Simulation summary

[hybrid DFT (HSE06)] Al5P4As [Cm]: calculated Eg^dir = 2.498 eV
[r2SCAN+D3(BJ)] TaVSi [P-62m], H(i) (q = 0) defect, 27-atom supercell: density of states N(E) averaged over approximately EF ± 0.4 eV = 0.464 states/eV per atom, spin polarization near the Fermi level = -38.16 %, net spin magnetic moment per cell = 10.54 Bohr magnetons, largest local magnetic moment (spin contribution) = 1.218 Bohr magnetons
[DFT (r2SCAN)] CaAlSi [I4_1md], (100) surface plane, 12.6 Å thick film: average distance from each atom to its closest neighbor = 2.666 angstrom, slab thickness d between the centres of the outermost atoms = 11.16 angstrom, minimum nearest-neighbour distance = 2.397 angstrom
[DFT (PBEsol)] Lu2ZnO4 [C2/m], neutral Lu interstitial, 28-atom cell: net spin magnetic moment per cell = 1 Bohr magnetons, largest local magnetic moment (spin contribution) = 0.057 Bohr magnetons
[DFT (r2SCAN)] SrMg4 [I4/m], (100) surface, 10.8 Å film (remark: doubtful: the cells may differ in a second way, such as a distortion that only some of them made, so their differences needn't come from the stated change): workfunction = 2.73 eV
[DFT (PBEsol)] RuIr2Co [I4/mmm], (100) surface plane, 3.7 Å thick film: density of states N(E) averaged over approximately EF ± 0.2 eV = 1.841 states/eV per atom
[PET-OMat-S (machine-learned potential)] FeNi6Ga [P4/mmm], Fe(Ni) (q = 0) defect (next to 2 Fe, 2 Ga and 8 Ni), 32-atom simulation cell, with respect to the elemental phases: defect formation energy = 0.28 eV
[hybrid DFT (HSE06)] InSbTe2 [P4/mmm], Si substituting for Sb, 1 in 8 (remark: doubtful: it includes the strain energy of another functional's geometry): ΔE_sub = 0.97 eV
[hybrid DFT (HSE06)] Cu2HgSiS4 [Pmn2_1], Sb(Hg) defect, 1 out of 4 (remark: doubtful): calculated largest energy gap near the Fermi level = 0.782 eV
[rigid-ion Morse (force field)] LiNbO3-type MgTiO3 [R3c]: volume = 10.3 Å³/atom; vs measured: MgTiO3 (R-3): volume = 10.25 Å³/atom (diffraction)
[hybrid DFT (HSE06)] MnP-type PtSi, Cu(Pt) defect, 1 out of 16: density of states N(E) averaged over approximately EF ± 0.4 eV = 0.209 states/eV per atom
[DFT (r2SCAN)] NbAlC [P4/nmm], V(Nb) (q = 0) defect, 48-atom supercell: density of states N(E) averaged over approximately EF ± 0.4 eV = 0.420 states/eV per atom
[DFT (PBEsol)] CsK4CuBi2 [R-3m]: calculated energy band gap = 0.37 eV
[MACE-MPA-0 (machine-learned potential)] ScCoAl5 [P4/mmm], Fe(Co) defect, 1 out of 4: ΔE_sub = 0.47 eV
[r2SCAN+SOC] Ba2Pd4GaSb3 [P-4m2]: density of states N(E) averaged over approximately EF ± 0.4 eV = 0.523 states/eV per atom
[BEEF-vdW] VWIr2 [Imma]: calculated energy band gap = 0.00 eV
[optPBE-vdW] Cr3Si-type Ta3Pt, O(i) (q = 0) defect, 32-atom supercell: density of states N(E) averaged over approximately EF ± 0.4 eV = 0.868 states/eV per atom
[hybrid DFT (HSE06)] PtCuAl, (110) film, about 8 Å thick: density of states N(E) averaged over approximately EF ± 0.2 eV = 0.267 states/eV per atom
[r2SCAN+rVV10] Ti2CuH2 [I4/mmm], (100) surface plane, 7.8 Å thick film: calculated energy band gap = 0.00 eV
[DFT (PBEsol)] IrSbTe [P213]: calculated Eg^dir = 1.002 eV
[BLYP] Zn2Al2InMnS8 [C2/m]: density of states N(E) averaged over approximately EF ± 0.4 eV = 0.178 states/eV per atom, spin polarization near the Fermi level = 29.16 %, largest local magnetic moment (spin contribution) = 3.633 Bohr magnetons
[hybrid DFT (HSE06)] CsO4Br [I4_1/amd], (001) surface plane, 18.5 Å thick film: calculated Eg^dir = 5.867 eV
[DFT (r2SCAN)] FeRh2Pt9 [P4/mmm], Ru(Fe) defect, 1 out of 4 (remark: doubtful): net spin magnetic moment per cell = 28.54 Bohr magnetons
[HSE12] SnC6Si [I-4]: calculated energy band gap = 2.57 eV
[MACE-MPA-0 (machine-learned potential)] BaSr2Au3O6 [C2/m]: vt (polycrystal) = 1.577 km s⁻¹, Debye temperature from elastic constants = 189.9 K
[hybrid DFT (HSE06)] Sr2AlBiO6 [I4/m], (100) surface plane, 8.3 Å thick film: E_surf = 1.15 J/m²
[HLE16] FrAlPo2 [C2/c], (100) surface, 11.2 Å film: E_vac − E_VBM = 5.03 eV
[PET-OMat-S (machine-learned potential)] ZnMoN2 [P6_3mc], (11-20) surface plane, 5.8 Å thick film: E_surf = 2.10 J/m²
[DFT (PBEsol)] Mn2ZnGa [P4/mmm], Ga(Mn) (q = 0) defect, 32-atom simulation cell, with respect to the elemental phases: defect formation energy = 0.11 eV
[r2SCAN+D3(BJ)-ATM] In5Ga2As2Sb5 [R3m], V(Sb) (q = 0) defect (site 1 of 5), 42-atom supercell: density of states N(E) averaged over approximately EF ± 0.4 eV = 0.101 states/eV per atom
[DFT (r2SCAN)] Ba2GaAl4Si3 [P-4m2], V(Ba) (q = 0) defect, 30-atom supercell: density of states N(E) averaged over approximately EF ± 0.4 eV = 0.271 states/eV per atom
[HISS] MgHfBi [I4/mmm], Cd(Mg) defect, x_Cd = 10%: density of states N(E) averaged over approximately EF ± 0.4 eV = 0.342 states/eV per atom